Sn6W2Mo (space group C222, no. 21) by PET-OMAD-S (machine-learned potential) => formation energy 0.31 eV per atom
CrTiH (space group Amm2, no. 38) by PW91 (remark: doubtful: it includes the strain energy of another functional's geometry) => formation energy -0.09 eV per atom
PtHf4S8Se2 (space group Cm, no. 8) by r²SCAN+D3(BJ)-ATM (remark: doubtful: it includes the strain energy of another functional's geometry) => formation energy -1.51 eV per atom
Sb2Cl3I3 (space group P31m, no. 157), 2D slab, 1 layer by rSCAN (remark: doubtful: it includes the strain energy of another functional's geometry) => formation energy -0.73 eV per atom
GeSb2SeTe3 (space group R3m, no. 160) by SevenNet-0 (machine-learned potential) (remark: doubtful: it includes the strain energy of another functional's geometry) => formation energy -0.17 eV per atom
PtSnZr2S8 (space group C2/m, no. 12) by rev-vdW-DF2 => formation energy -1.07 eV per atom
zinc-blende AlAs (space group F-43m) by MACE-MPA-0 (machine-learned potential) => formation energy -0.49 eV per atom; vs experimental value: formation enthalpy -120 kJ/mol (298 K, thermochemical tables)
NiSe (space group P4/nmm, no. 129), 2D slab, 1 layer by PET-OMat-S (machine-learned potential) (remark: doubtful: it includes the strain energy of another functional's geometry) => formation energy -0.19 eV per atom